DFT results

1. 2H-Si0.5Ge0.5, at 4 GPa: PBEsol (remark: without LO-TO splitting) maximum zone-center phonon frequency (no LO-TO splitting) 423 cm^-1 [measured: Si0.5Ge0.5 (diamond-type random alloy, Fd-3m): highest zone-centre phonon = 490 cm⁻¹ (film, 300 K, Raman scattering)]
2. orthorhombic Al2IrPt (space group #65): HSEsol density of electronic states g(E) within roughly 0.2 eV on either side of the Fermi level 0.176 states/eV per atom, mean Fermi speed 11.43 10⁵ m/s
3. rhombohedral LaNiPtZn (space group #160): PET-OMat-S (machine-learned potential) formation energy from the elements -0.7 eV/atom
4. BePb2Zn2Te5 (space group R3m): r2SCAN (remark: doubtful: the gap is so narrow that the bands may be inverted) hole conductivity effective mass (directional harmonic mean) 0.346 mₑ
5. monoclinic Br4Cs2Pb (space group #12), +2% biaxial strain in the (010) plane: PBEsol cell volume per atom 39 Å³/atom
6. cubic CoCrFePb (space group #216): r2SCAN (remark: without LO-TO splitting) maximum zone-center phonon frequency (no LO-TO splitting) 221 cm^-1
7. monoclinic AlCaGaS2Se2 (space group #4), +0.8% biaxial strain in the (010) plane: r²SCAN+D3(BJ)-ATM theoretical Eg (direct) 1.776 eV
8. Sn5SSe4 (space group C2/m), on the lattice of Pb5SSe4: GAM theoretical Eg (direct) 0.198 eV
9. Al5Sb3Se3 (space group Pmm2): LDA hole conductivity effective mass (directional harmonic mean) 0.262 mₑ
10. tetragonal Ir2TiY (space group #123): PBEsol lowest zone-center optical phonon frequency (negative if imaginary) 87.56 cm^-1, ab-plane electron-phonon resistivity at room temperature 34.20 μΩ-cm, phonon-induced electrical resistivity in the c direction at room temperature 29.36 μΩ-cm, e-ph coupling constant 0.737, electron MFP at room temperature 5.023 nm
11. rhombohedral Al4InN2P3 (space group #160): PBEsol density of electronic states g(E) within roughly 0.2 eV on either side of the Fermi level 0.092 states/eV per atom, Voigt–Reuss–Hill shear modulus 43.12 GPa, isotropic Young's modulus in the Voigt–Reuss–Hill (VRH) scheme 112.8 GPa, c11 148.7 GPa, c12 61.05 GPa, c13 62.27 GPa
12. TiCr2SiC4 (space group P3m1): BEEF-vdW formation energy from the elements 0.2 eV/atom
13. tetragonal AgInRh2 (space group #123): PBEsol cell volume per atom 16 Å³/atom
14. Ba2InTaO6 (space group Fm-3m): HSE06 theoretical band-gap energy 5.9 eV
15. tetragonal GeTaTi (space group #129): r2SCAN density of electronic states g(E) within roughly 0.2 eV on either side of the Fermi level 0.520 states/eV per atom
16. MgCrO4 (space group Cmcm): vdW-DF-cx cell volume per atom 12 Å³/atom [measured: volume = 11.78 Å³/atom (diffraction)]
17. tetragonal GaKO2 (space group #122): r2SCAN cell volume per atom 15 Å³/atom [measured: GaKO2 (Pbca): volume = 15.07 Å³/atom (diffraction)]
18. triclinic Bi2CdN8P2Zn3 (space group #1), on the lattice of Zn3CdIn2P2N8: r2SCAN (remark: without LO-TO splitting) maximum zone-center phonon frequency (no LO-TO splitting) 958 cm^-1
19. monoclinic ordered ZnS0.25Se0.75 (space group #8): r2SCAN cell volume per atom 22 Å³/atom
20. β-InSe (space group #194), +1% uniaxial strain along [11-20]: RS-DDH theoretical band-gap energy 1.2 eV [measured: unstrained InSe (P63/mmc): band gap = 1.34 eV (single crystal, 17 K, optical absorption edge)]
21. orthorhombic CdMg2O8Sn2Zn (space group #44): PBEsol lowest zone-center optical phonon frequency (negative if imaginary) 110.9 cm^-1, average ε∞ 4.181, directionally averaged long-wavelength refractive index 2.045
22. trigonal CSi3 (space group #164), +3% uniaxial strain along [11-20]: LDA density of electronic states g(E) within roughly 0.2 eV on either side of the Fermi level 0.197 states/eV per atom, strain energy 5.233 meV atom⁻¹, tension-positive uniaxial stress 4.223 GPa
23. orthorhombic Al2Ga2In3P7 (space group #44): r2SCAN cell volume per atom 23 Å³/atom
24. trigonal GeSb2Sc2Te7 (space group #164): r²SCAN+rVV10 lowest zone-center optical phonon frequency (negative if imaginary) 14.08 cm^-1
25. monoclinic Al4Bi4GaInP2 (space group #8): MS0 (remark: doubtful: the cell isn't fully relaxed) cell volume per atom 29 Å³/atom
26. monoclinic CdHg2S2Se (space group #5): PBEsol theoretical band-gap energy 0.8 eV
27. monoclinic Al2InN3 (space group #9), on the lattice of GaAl2N3: MS1 theoretical Eg (direct) 2.955 eV
28. orthorhombic CoMn (space group #59), on the lattice of MnIr: PBEsol density of electronic states g(E) within roughly 0.4 eV on either side of the Fermi level 1.400 states/eV per atom, DOS spin polarization near EF -28.43 %, Γ-point frequency of the computational cell's topmost phonon branch 201.7 cm^-1, largest atomic spin magnetic moment 2.914 μB
29. rhombohedral CuNO3 (space group #167): r2SCAN hole conductivity effective mass (directional harmonic mean) 2.107 mₑ
30. trigonal C2NbW (space group #157): PBEsol density of electronic states g(E) within roughly 0.4 eV on either side of the Fermi level 0.326 states/eV per atom
31. Mg2LaHgP3 (space group P63/mmc), +1.2% uniaxial strain along [11-20]: LDA strain energy 0.703 meV atom⁻¹, tension-positive uniaxial stress 1.056 GPa
32. orthorhombic SeSnSr2Te3 (space group #40): MACE-MPA-0 (machine-learned potential) (remark: without LO-TO splitting) maximum zone-center phonon frequency (no LO-TO splitting) 195 cm^-1